First-principles data

crystal  symmetry  system  method  result  measured
beta-PdCu  -  under 20 GPa  DFT (PBEsol)  volume 12 Å³ per atom  PdCu (Pm-3m) at ambient pressure: volume 13.34 Å³/atom (diffraction)
sulvanite-type Cu₃VSe₄  -  -  DFT (r2SCAN)  theoretical band gap 1.0 eV  -
La₄Bi₃Sb  Pm3̄m  -  PET-OMAD-S (machine-learned potential)  volume 35 Å³ per atom  -
Zn2SSe  P3m1  -  DFT (LDA)  theoretical band gap 1.4 eV  -